SiO2 (I41/amd), +0.5% uniaxial strain along [100] by MACE-MPA-0 (machine-learned potential) -> average volume per atom 20.5 Å³/atom [measured: unstrained SiO2 (P3121): volume 12.56 Å³/atom (diffraction)]